First-principles data

At the r2SCAN level, ordered Ta0.2Nb0.8C (P-6m2) shows a ΔH_f of -0.27 eV/atom.

According to PBE, rhombohedral KAsF6 (uniaxial strain ε = -3% along [11-20]) has a static dielectric constant of 6.6.

In the lab, NiCO3 (R-3c) shows a volume of 9.05 Å³/atom (diffraction). According to PBE, NiCO3 (R-3c) (spins alternating (0001) planes) has a cell volume per atom of 9.2 Å³/atom.

According to PBEsol, C7 Sn1 (Cm) has a D_calc of 4.084 g cm⁻³, an average nearest-neighbor distance of 1.531 Å, a cell length a of 9.241 Å, a unit-cell parameter b of 2.528 Å, a unit cell dimension c of 7.593 Å and a β angle of the conventional unit cell of 111.6 deg.